Computed values

compound  space group  case  theory  remark  result  lab value
rhombohedral lithium niobate  R3c  -1.5% (0001) biaxial strain  DFT (LDA)  without LO-TO splitting  highest phonon wavenumber at q = 0 (without LO–TO splitting) 896 1/cm  unstrained LiNbO3 (R-3): highest zone-centre phonon = 738 cm⁻¹ (powder, Raman scattering)
Bi3Sb3SeS2Te6  -  sheet, biaxially strained in plane by -0.8%  GLLB-SC  -  calculated band-gap energy 1.61 eV  -
alpha-NaFeO2-type HfSrN2  -  -  PET-OMat-S (machine-learned potential)  -  average volume per atom 14.4 Å³/atom  -
Nb2CN  C2/m  uniaxial strain ∥ [100]: +4.5%  PET-MAD-S 1.6 (machine-learned potential)  -  strain energy E_s 24.18 meV/atom; uniaxial tensile stress (negative in compression) 14.68 GPa  -
Mg2SeTe  R3m  -  WC  -  incompressibility 41 GPa  -
SnTiZn2O6  R3  -  DFT-PBE  doubtful: it includes the strain energy of another functional's geometry  heat of formation -1.90 eV per atom  -
FeSbS4  Cmmm  -  DFT (LDA)  -  maximum local spin moment 1.748 μB  -
germanium phosphide (GeP)  -  sheet  rev-vdW-DF2  -  CBM depth below vacuum 4.13 eV  -
cubic sodium selenoantimonate  -  -2.4% (001) biaxial strain  DFT-PBE  -  lowest zone-centre optic mode frequency (negative when imaginary) 55.43 1/cm  -
HfTi2V2N5  Immm  +4.5% shear strain between [100] and [001]  DFT-PBE  -  DOS within ~0.2 eV of E_F 0.615 states/eV per atom  -
SrCaRu2O6  I-42m  +3% uniaxial strain along [110]  PET-OMat-S (machine-learned potential)  -  strain energy E_s 6.084 meV/atom; uniaxial tensile stress (negative in compression) 5.161 GPa  -
HfZrTiN3  P3m1  +1.5% biaxial strain in the (0001) plane  r2SCAN+rVV10  -  DOS within ~0.2 eV of E_F 0.342 states/eV per atom  -
SrAl2HfO6  P4/mmm  -  optB88-vdW  -  calculated lowest direct band-gap energy E_dir 2.709 eV  -
VCrCl6  -  sheet, -1% uniaxial strain in its plane, at right angles to a shortest lattice vector  PET-OMat-S (machine-learned potential)  -  strain energy E_s 0.350 meV/atom; uniaxial stress as force per unit width (positive for tension) -0.286 N/m  -
MnHfSi  Pnma  -  DFT-PBEsol  -  net magnetic moment μ 0.48 μ_B/atom  -
WSSe  P-6m2  -  GFN1-xTB (tight binding)  -  polycrystalline shear modulus in the Voigt-Reuss-Hill approximation 39.56 GPa; isotropic Young's modulus in the Voigt–Reuss–Hill (VRH) scheme 97.10 GPa; elastic stiffness coefficient c11 195.6 GPa; elastic stiffness coefficient c12 29.87 GPa; elastic stiffness coefficient c13 12.09 GPa  -